DFT results

At the HSE06@PBE level, SiO2 (P6222) (-1.2% biaxial strain in the (0001) plane) shows a calculated band gap E_g of 7.47 eV. Experiment gives unstrained SiO2 (quartz, P3121) a band gap of 9.0 eV (approximate).
At the HSEsol level, rock-salt MgS (Fm-3m) (-0.5% uniaxial strain along [001]) shows a calculated band gap E_g of 3.75 eV.
According to GW (G0W0 from PBE), CsCl-type thallous bromide (Pm-3m) has a calculated band gap E_g of 3.10 eV. Experimentally, TlBr (Pm-3m) has a band gap of 2.68 eV (CsCl type).
At the RPBE level, MgZn3O4 (Cm) (Cm order with 46% unlike pairs) shows a calculated band gap E_g of 1.42 eV. In experiments on Mg0.25Zn0.75O (alloy, wurtzite, P63mc), the band gap is 3.8 eV (film, 300 K, optical absorption).
At the vdW-DF2 level, tellurium-I (remark: doubtful: it relaxed to a cell whose proportions differ from the given one's by over 8%) shows a calculated band gap E_g of 0.30 eV. Experiment gives Te (P3221) a band gap of 0.34 eV (hexagonal).
At the HSE06@PBE level, SnSiO4 (P2) (at 3 GPa) shows a calculated band gap E_g of 4.04 eV.
According to HSE06@PBE, NaInS2 (R-3m) (+1% biaxial strain in the (0001) plane) has a calculated band gap E_g of 2.80 eV. When unstrained NaInS2 (R-3m) is measured, the band gap is 2.3 eV.
According to PBE0@PBE, SnSiO3 (R-3) has a calculated band gap E_g of 3.15 eV.
According to AM05, RuNiGeSi (Pmn21) has a calculated band gap E_g of 0.00 eV.
At the SCAN level, TiN (F-43m) shows a calculated band gap E_g of 0.00 eV. When TiN (rock-salt (B1), Fm-3m) is measured, the band gap is 0 eV (a metal, no gap).
At the LDA level, Sn3N4 (P31c) shows a calculated band gap E_g of 0.43 eV. Measurements on Sn3N4 (γ, spinel, Fd-3m) find a band gap of 1.55 eV.
At the PBEsol level, AuAg2CuIn (R3m) (at 6 GPa) shows a calculated band gap E_g of 0.00 eV.
According to GW (G0W0 from PBE), InGa2AlAs4 (Cm) has a calculated band gap E_g of 1.46 eV.
According to PBE+D3, Ba3Au2 (R-3) (+1% biaxial strain in the (0001) plane) has a calculated band gap E_g of 0.00 eV.
At the PBE level, CuAl (P-6m2) (-1.5% uniaxial strain along [0001]) shows a calculated band gap E_g of 0.00 eV. When unstrained CuAl (C2/m) is measured, the band gap is 0 eV (metallic, no gap).
According to HSE06@PBE, PbGeSi2O8 (P3) has a calculated band gap E_g of 3.70 eV.
At the PW91 level, Ga (Cmce) shows a calculated band gap E_g of 0.00 eV. In experiments on it, the band gap is 0 eV (a metal, no gap).
According to PBE0@PBE, Zn2Ga3AlO8 (R-3m) has a calculated band gap E_g of 5.41 eV.
At the LDA level, In4TeSeS2 (Pm) (-0.75% biaxial strain in the (001) plane) shows a calculated band gap E_g of 0.27 eV.
At the revPBE level, Fe2PtNi (Pmmm) (+4.5% biaxial strain in the (010) plane) shows a calculated band gap E_g of 0.00 eV.
According to HSE06+D3(BJ), Lu2TaPO8 (Cm) has a calculated band gap E_g of 4.47 eV.
At the GW (G0W0 from PBE) level, MgZnO2 (P3m1) (at 5 GPa) shows a calculated band gap E_g of 3.59 eV. Experimentally, MgZnO2 (alloy, P63mc) has a band gap of 4.5 eV (film).
According to LDA, GeSi2C2 (R3m) (-0.8% biaxial strain in the (0001) plane) has a calculated band gap E_g of 0.00 eV.
According to GW (G0W0 from PBE), BaTiO3 (barium titanium oxide) (Amm2) (-0.8% biaxial strain in the (001) plane) has a calculated band gap E_g of 3.63 eV. Experiment gives unstrained BaTiO3 (perovskite, P4mm) a band gap of 3.3 eV (approximate).
At the revPBE level, Li6Hf2O7 (C2/c) shows a calculated band gap E_g of 4.58 eV.
According to r2SCAN, HfNbCrN3 (P3m1) has a calculated band gap E_g of 0.00 eV.
According to HSE06@PBE, Zr7P4O8 (P-1) (+1.5% uniaxial strain along [010], other dimensions held) has a calculated band gap E_g of 1.38 eV.
According to PBEsol, MgZn5O6 (P3m1) (-1% biaxial strain in the (0001) plane) has a calculated band gap E_g of 0.77 eV.
At the PBE level, CuAlSSe (R3m) (remark: doubtful: the gap is so narrow that the bands may be crossed or inverted) shows a calculated band gap E_g of 0.13 eV.
According to PBE, lisitsynite (KBSi2O6) (at 4.5 GPa) has a calculated band gap E_g of 5.86 eV.
At the RPBE level, Fe2IrPd (P4/mmm) (+1.6% biaxial strain in the (001) plane, other dimensions held) shows a calculated band gap E_g of 0.00 eV.
According to HSE06@PBE, W2SSe3 (P3m1) (-0.5% uniaxial strain along [1-100]) has a calculated band gap E_g of 1.23 eV.